Computed values

When MgMnO3 (space group R-3) is calculated with r2SCAN meta-GGA (remark: doubtful: it includes the strain energy of another functional's geometry), the E_f is -2.48 eV/atom.
We ran MACE-MPA-0+D3(BJ) (machine-learned potential) on ordered Cd₀.₅Zn₀.₅Ga₂O₄ (space group F-43m) and found that its lowest zone-center optical phonon frequency (negative if imaginary) is 119.0 cm-1.
We ran revPBE+D3(BJ) on vacancy-ordered double perovskite rubidium hexachlorotellurate (remark: without LO-TO splitting) and found that its ω_max(Γ) is 285 cm-1. Measurements on it find a highest zone-centre phonon of 300 cm⁻¹ (powder, Raman).
We ran r2SCAN meta-GGA on nickel carbide (Ni₃C) (space group Pnma) (+2.4% uniaxial strain parallel to [001]) and found that its mean atomic volume is 9.2 Å^3/atom.
When CuGaSTe (space group R3m) (-1% uniaxial strain parallel to [0001]) is calculated with DFT (PBEsol) (remark: doubtful: the gap is so narrow that the bands may be crossed or inverted), the theoretical VBM–CBM gap is 0.09 eV.
When AgAl3 (space group P4/mmm) (-3% biaxial strain in the (001) plane) is calculated with r2SCAN meta-GGA (remark: without LO-TO splitting), the ω_max(Γ) is 332 cm-1.
When ordered NaAgSe₀.₂₅S₀.₂₅Te₀.₅ (space group I4mm) (biaxially strained by +2.4% in the (001) plane) is calculated with r2SCAN meta-GGA, the a-axis lattice constant is 6.293 Å, the c lattice constant is 14.38 Å, the D_calc is 5.187 g/cc, the mean NN distance is 2.855 Å, the shortest Ag–neighbor distance in the first coordination shell is 2.720 Å and the distance from silver to the furthest atom in its first coordination sphere is 3.226 Å.
When GeSi₃Sn₂ (space group I-4m2) (at 3 GPa) is calculated with GFN1-xTB (tight binding), the mean atomic volume is 24.8 Å^3/atom.
We ran vdW-DF-cx on BiKO₂ (space group P4mm) (remark: doubtful) and found that its orientationally averaged effective hole mass (harmonic average) is 1.408 mₑ.
When Na2GeO2 (space group P212121) is calculated with SevenNet-l3i5+D3(BJ) (machine-learned potential) (remark: without LO-TO splitting), the ω_max(Γ) is 675 cm-1.
When thallium hexafluoroarsenate (TlAsF₆) (space group R-3) is calculated with HSE06@PBE, the theoretical VBM–CBM gap is 6.21 eV.
We ran r2SCAN meta-GGA on α-boron suboxide (-4.5% uniaxial strain parallel to [0001]) and found that its mean lateral strain ε_lat is 0.348 %.
When WTiSi2 (space group Pmc21) is calculated with r2SCAN meta-GGA, the mean atomic volume is 14.3 Å^3/atom.
We ran PET-OMat-S+D3(BJ) (machine-learned potential) on In2TeSe (space group R3m) and found that its E_f is -0.37 eV/atom.
When GaAl2PAs2 (space group I-4m2) (+2% biaxial strain in the (001) plane) is calculated with GFN1-xTB (tight binding), the energy difference ΔE with respect to the unstrained lattice is 4.640 meV atom⁻¹ and the half-trace of the in-plane stress tensor (compression negative) is 1.628 GPa.
We ran r2SCAN meta-GGA on AlGa₄In₂Sb₇ (space group Imm2) (remark: doubtful: it includes the strain energy of another functional's geometry) and found that its E_f is -0.22 eV/atom.
When ZrTi2N3 (space group P-3m1) (+3% biaxial strain in the (10-10) plane) is calculated with PET-OMat-S (machine-learned potential), the energy difference ΔE with respect to the unstrained lattice is 26.31 meV atom⁻¹ and the half-trace of the in-plane stress tensor (compression negative) is 13.16 GPa.
We ran DFT (PBEsol) on CsCl-type MnPt (at 10 GPa) and found that its a-axis lattice constant is 3.025 Å, its D_calc is 15.00 g/cc, its mean NN distance is 2.620 Å and its average distance from the Pt site to its 8 nearest neighbors is 2.620 Å.
When Ag₂Pb (space group P6/mmm) is calculated with PBE+D3(BJ), the mean atomic volume is 21.5 Å^3/atom.
When ordered W₀.₅Mo₀.₅Al₅ (space group P312) (+1% uniaxial deformation along [1-100], cell otherwise fixed) is calculated with PET-MAD-S 1.6 (machine-learned potential), the energy difference ΔE with respect to the unstrained lattice is 1.011 meV atom⁻¹ and the stress along the uniaxial loading direction (positive for tension) is 2.127 GPa.
When CoNiPt (space group Imm2) is calculated with MACE-MPA-0 (machine-learned potential), the mean atomic volume is 12.7 Å^3/atom.
We ran r2SCAN meta-GGA on cubic potassium antimonide and found that its theoretical minimum vertical band gap is 1.327 eV. In experiments on it, the band gap is 1.4 eV (cubic, p-type photocathode).
We ran PET-MAD-S 1.6 (machine-learned potential) on ordered Ga₀.₅Al₀.₅P₀.₅Sb₀.₅ (space group P3m1) and found that its elastic constant C44 is 29.18 GPa.
When ordered KCl₀.₅I₀.₅ (space group Amm2) is calculated with DFT-LDA, the theoretical VBM–CBM gap is 3.98 eV.